Computed values

compound; symmetry; case; observed; theory; remark; result
orthorhombic BaAg2SnS4; I222; -; volume 24.78 Å³/atom (diffraction); vdW-DF3-opt2; -; cell volume per atom 24.7 Å^3/atom
Sr2YNbO6; P21/c; -; -; PBE+D3; -; "a 5.798 Å; b 5.888 Å; cell length c 10.058 Å; β angle 124.99 degrees"
orthorhombic YNiAl2; Cmcm; -; -; rVV10; -; formation energy -0.63 eV per atom
half-Heusler ZrCoSb; -; -; -; r2SCAN+rVV10, corrected for spin-orbit coupling; -; formation energy -0.78 eV per atom
argyrodite-type Ag7AsS6; -; -; a = 10.475 Å (diffraction); r2SCAN+D3; -; a 10.409 Å
Heusler Fe2MnSi; -; -; a = 5.685 Å (polycrystal, 295 K, X-ray diffraction); RPBE; -; a 5.633 Å
tetragonal CsPb2Br5; I4/mcm; -; bulk modulus 11.5 GPa (tetragonal layered, high-pressure diffraction); LAK; -; incompressibility 16 GPa
orthorhombic Ba3P3O10Cl; Pca2_1; -; a = 14.277, b = 5.597, c = 14.159 Å (293 K, diffraction, on the paper's own axes); HSE; -; "a 14.343 Å; b 5.625 Å; cell length c 14.250 Å"
hcp dysprosium; P6_3/mmc; -; C33 78.71 GPa (α, hcp, single crystal, 298 K, adiabatic), C44 24.3 GPa (single crystal), C66 26.4 GPa (hexagonal, single crystal, 4.2 K); rev-vdW-DF2; -; "stiffness matrix element C33 88.6 GPa; stiffness matrix element C44 24.2 GPa; stiffness matrix element C66 25.7 GPa"
orthorhombic FeOCl (iron(III) oxychloride); Pmmn; -; formation enthalpy -411 kJ/mol (powder, 298.15 K, HCl solution calorimetry); RPBE; it relaxed far from the starting structure; formation energy -0.99 eV per atom
ferrite (elemental iron); -; -; ordered moment 2.18 μB (for Fe, net of 3d and 4s parts, neutron diffraction); r2SCAN+rVV10; -; Fe spin magnetic moment ms 2.80 Bohr magnetons
cristobalite-type boron orthophosphate; I-4; on the r2SCAN structure; electronic permittivity 2.7 (tetragonal I-4, single crystal, in the basal plane, 300 K, FTIR reflectivity); GGA-PBEsol; on the structure from r²SCAN; optical permittivity ε_opt 2.64
MgAl2O4 spinel; Fd-3m; -; electronic permittivity 3 (square of refractive index); GGA-PBE; -; optical permittivity ε_opt 3.10
orthorhombic Mg10Si3O14(OH)4; Pnn2; -; volume 8.94 Å³/atom (diffraction); r²SCAN; -; cell volume per atom 8.8 Å^3/atom
cubic europium(II) titanate; -; -; -; rVV10; -; Eu spin magnetic moment ms 6.60 Bohr magnetons
neodymium ferrite perovskite; -; -; formation enthalpy -1360 kJ/mol (compiled experimental thermochemistry); r2SCAN+D4; -; formation energy -2.79 eV per atom